| Compound | Symmetry | System | Functional | Remark | Result | experiment |
|---|---|---|---|---|---|---|
| K<sub>2</sub>MgCl<sub>4</sub> | Fd-3m, no. 227 | - | r2SCAN+rVV10 | - | ρ<sub>calc</sub> 1.96 g/cm³; E<sub>hull</sub> (compound itself excluded from the hull) 78 meV atom⁻¹; atomization energy per atom 3.49 eV per atom | - |
| Mg<sub>2</sub>Sc<sub>2</sub>O<sub>5</sub> | Cmcm, no. 63 | - | r²SCAN | - | heat of formation -3.41 eV per atom | - |
| Zn<sub>3</sub>Mo<sub>2</sub>O<sub>9</sub> | P2<sub>1</sub>/m, no. 11 | - | HSE | - | theoretical lowest direct bandgap 4.58 eV | - |
| Sc<sub>15</sub>Co<sub>16</sub>Ni<sub>17</sub> | F-43m, no. 216 | - | r²SCAN | - | V/N 13.4 Å³/atom | - |
| PrGaO<sub>3</sub> | R-3c, no. 167 | - | r2SCAN+U | 4f moments left out | total magnetic moment per atom 0.00 μB/atom | - |
| CsK3Sn2Cl8 | P1 | - | HSE | - | theoretical E<sub>gap</sub> 4.42 eV | - |
| Pd<sub>3</sub>Al<sub>4</sub>Ge | R3m, no. 160 | - | r²SCAN | - | ρ<sub>calc</sub> 6.30 g/cm³; E<sub>hull</sub> (compound itself excluded from the hull) 108 meV atom⁻¹; atomization energy per atom 4.44 eV per atom; total density of states (TDOS) at E<sub>F</sub> 0.25 per eV per atom | - |
| GdSAt (001) | Pmmn, no. 59 | no spin | r2SCAN+rVV10 | - | γ<sub>surf</sub> 0.11 J m⁻² | - |
| LiLaTe2 | P3m1 | - | HSE | - | theoretical E<sub>gap</sub> 2.29 eV | - |
| Sr3MgHfSi3O12 | Ia-3 | - | HSE | - | theoretical lowest direct bandgap 5.33 eV | - |
| ZnCr4TeS7 | R3m | - | r²SCAN | - | V/N 18.9 Å³/atom | - |
| Y<sub>2</sub>WC<sub>2</sub>Se<sub>2</sub> | I4/mmm, no. 139 | - | r²SCAN | - | ρ<sub>calc</sub> 7.14 g/cm³; E<sub>hull</sub> (compound itself excluded from the hull) 347 meV atom⁻¹; atomization energy per atom 6.11 eV per atom; total density of states (TDOS) at E<sub>F</sub> 0.33 per eV per atom | - |
| Cu<sub>2</sub>ZnSiS<sub>4</sub> (10-1) | C2/m, no. 12 | - | r2SCAN+rVV10 | - | γ<sub>surf</sub> 0.24 J m⁻² | - |
| MnFeO<sub>2</sub> | C2/m, no. 12 | - | r2SCAN+U | - | theoretical lowest direct bandgap 1.72 eV | - |
| LiV<sub>2</sub>Al<sub>2</sub>C | P6<sub>3</sub>/mmc, no. 194 | - | r2SCAN+rVV10 | - | V/N 13.4 Å³/atom | - |
| Zr<sub>2</sub>W<sub>3</sub>Re (110) | Pmma, no. 51 | - | r²SCAN | - | γ<sub>surf</sub> 3.30 J m⁻² | - |
| ThNi<sub>2</sub>Ir<sub>3</sub> (10-11) | P6/mmm, no. 191 | no spin | r²SCAN | - | γ<sub>surf</sub> 2.42 J m⁻² | - |
| MgCd<sub>2</sub>ZnS<sub>4</sub> (103) | I-4, no. 82 | - | r2SCAN+rVV10 | - | γ<sub>surf</sub> 0.81 J m⁻² | - |
| Mg<sub>2</sub>CdTe<sub>3</sub> | Cc, no. 9 | lithium substituting for magnesium (LiMg) | the study of a defect (r2SCAN+rVV10, against HSE06's band edges, with one trapped carrier's self-interaction removed) | - | defect formation energy E<sub>f</sub> (E<sub>F</sub> at midgap, most favorable chemical potentials) 0.19 eV | - |
| YbNiSn | Pnma | (100) surface, no spin | r²SCAN | - | work function Φ 2.69 eV | - |
| Li<sub>4</sub>Sc<sub>3</sub>Zr<sub>7</sub>Ir<sub>8</sub>Cu<sub>3</sub>Sn<sub>6</sub>Sb<sub>4</sub> | Pm, no. 6 | - | r²SCAN | - | theoretical lowest direct bandgap 0.72 eV | - |
| FeCo<sub>5</sub>Ge<sub>2</sub> (100) | P4/mmm, no. 123 | - | r²SCAN | on the FeCo2Ge side of (100), O next to Fe, H to Co and Fe | r2SCAN H<sub>2</sub>O(g) dissociative chemisorption barrier 0.19 eV; H<sub>2</sub>O dissociation barrier relative to the adsorbed molecule at the r2SCAN level 0.66 eV; r2SCAN TS energy for H<sub>2</sub>O dissociation relative to the gas-phase molecule and clean surface 0.19 eV | - |
| GdLu2Al5O12 | I41/acd | - | r2SCAN+rVV10 | - | ρ<sub>calc</sub> 6.51 g/cm³; E<sub>hull</sub> (compound itself excluded from the hull) 6 meV atom⁻¹; atomization energy per atom 6.92 eV per atom | - |
| RbLa4InTe4 | P2/m | - | GGA-PBEsol | - | theoretical E<sub>gap</sub> 0.00 eV | - |
| ScHf<sub>5</sub>N<sub>5</sub> | C2/m, no. 12 | - | r²SCAN | - | ρ<sub>calc</sub> 12.12 g/cm³; E<sub>hull</sub> (compound itself excluded from the hull) 32 meV atom⁻¹; atomization energy per atom 7.25 eV per atom; total density of states (TDOS) at E<sub>F</sub> 0.34 per eV per atom | - |
| CuAu-ordered CuGaS2 | P-4m2 | - | r2SCAN+rVV10 | - | V/N 18.4 Å³/atom | CuGaS2 (I-42d): volume 18.75 Å³/atom (diffraction) |
| HfAs<sub>2</sub> (102) | Pnma, no. 62 | - | r²SCAN | - | γ<sub>surf</sub> 1.09 J m⁻² | - |
| (C3AsN3BrF7)(C3AsN3F8)3 | P1 | - | HSE06+D3 | - | V/N 14.1 Å³/atom | - |
| BaCaCdGa2GeO8 | Pc | - | r²SCAN | - | heat of formation -2.28 eV per atom | - |
| MgCdBe<sub>2</sub>Te<sub>4</sub> | Pc, no. 7 | - | HSE | - | theoretical lowest direct bandgap 2.82 eV | - |
| PbMg39O40 | Fmmm | - | the study of doping limits (r2SCAN, against HSE06's band edges) | - | n-type pinning energy below the CBM 4.28 eV | - |
| Ca4SiTe2 | I-42d | - | r²SCAN | - | rigidity modulus 24 GPa; Young's modulus E 59 GPa | - |